Within PBEsol, Zr3CN (No. 161) (+3% biaxial strain in the (0001) plane) is found to have a strain normal to the (0001) plane of -1.903 %. InAsNi2O6 (No. 146) was studied in CHGNet 0.3.0 (machine-learned potential), where its bulk modulus equals 133 GPa. Ge2STe (Pm) was studied in PBE, where its lattice constant a equals 4.376 Å, its lattice constant b equals 4.005 Å, its lattice constant c equals 6.019 Å, its density equals 4.837 g/cm³, its mean distance to the nearest neighbour equals 2.561 Å and its β of the conventional cell equals 97.07 °. Within SevenNet-0 (machine-learned potential), BaSrPb2O6 (P4/mmm) is found to have a lowest optical phonon at the zone centre (negative if imaginary) of -97.28 cm⁻¹. Ge5SSeTe3 (No. 107) was studied in PBE, where its volume equals 25.7 Å³/atom. Within PBE, Ti2CaBaO6 (No. 225) (on the lattice of BaSrTi2O6) is found to have a computed band gap of 1.78 eV. Within MACE-MPA-0+D3(BJ) (machine-learned potential), Al2BiLaO6 (No. 164) is found to have an energy of formation of -2.73 eV/atom. Within RPBE, LiNaSb2F12 (No. 166) (+1.6% biaxial strain in the (10-10) plane, other dimensions held) (remark: doubtful) is found to have a hole mass (harmonic mean over directions) of 5.334 m_e. SnAl2CdO6 (No. 187) was studied in rev-vdW-DF2 (remark: doubtful: it includes the strain energy of another functional's geometry), where its energy of formation equals -1.77 eV/atom. zirconium(IV) oxide (ZrO2) (No. 60) was studied in PBE, where its volume equals 12.6 Å³/atom. Experiment gives ZrO2 (P21/c) a volume of 11.74 Å³/atom (diffraction). Within LDA, Mn3RhN (Pm-3m) (remark: doubtful: a missing or small moment may come from starting with too little spin, or none) is found to have a density of states within about 0.2 eV of the Fermi level of 1.255 states/eV per atom, a shear modulus (Hill average) of 193.1 GPa, a Young's modulus (Hill average) of 487.2 GPa, an elastic constant C11 of 669.7 GPa, an elastic constant C12 of 176.0 GPa and an elastic constant C44 of 163.7 GPa. TaPV2O10 (Pm) was studied in HSE06, where its computed smallest direct gap equals 2.802 eV. Within PET-MAD-S 1.6 (machine-learned potential), Hg5Cd5S2Se8 (No. 8) (remark: without LO-TO splitting) is found to have a top optical phonon of 260 cm-1. WSb2 (C2/m) was studied in r²SCAN, where its density of states within about 0.4 eV of the Fermi level equals 0.415 states/eV per atom. Within r²SCAN, ZrAl2BaO6 (No. 123) is found to have a volume of 10.5 Å³/atom. Within r²SCAN, InGaAsSb (P3m1) (+4.5% shear strain between [0001] and [1-100]) is found to have an energy relative to the unstrained cell of 4.434 meV/atom and a shear stress of 1.103 GPa. Within PET-MAD-S 1.6 (machine-learned potential), rutile GeO2 (P42/mnm) (+0.8% uniaxial strain along [100]) is found to have an energy relative to the unstrained cell of 0.425 meV/atom and a uniaxial stress, positive in tension of 1.779 GPa. Co3La2 (No. 64) (+3% uniaxial strain along [100]) was studied in PBE, where its net moment equals 0.37 μB/atom. Within MACE-MPA-0 (machine-learned potential), Rh4Ti3Al (Im-3m) is found to have a volume of 14.6 Å³/atom. Within PBEsol, CoPd3SiGe3 (Pm) is found to have a density of states within about 0.2 eV of the Fermi level of 0.292 states/eV per atom. Within PBE+D3(BJ), Al2TeSe (No. 160) is found to have a bulk modulus of 28 GPa. Within PBEsol, tungsten mononitride (WN) (No. 12) is found to have a density of states within about 0.2 eV of the Fermi level of 0.207 states/eV per atom, a mean Fermi velocity of 5.836 10⁵ m/s and an energy relative to the P63mc structure of 129.0 meV/atom. In3PAsSb (Imm2) (-0.75% biaxial strain in the (001) plane) was studied in TPSS, where its volume equals 30.1 Å³/atom. Within MACE-MPA-0 (machine-learned potential), AlTiIn2SbAs3 (No. 8) is found to have a shear modulus (Hill average) of 11.54 GPa and a Young's modulus (Hill average) of 31.53 GPa.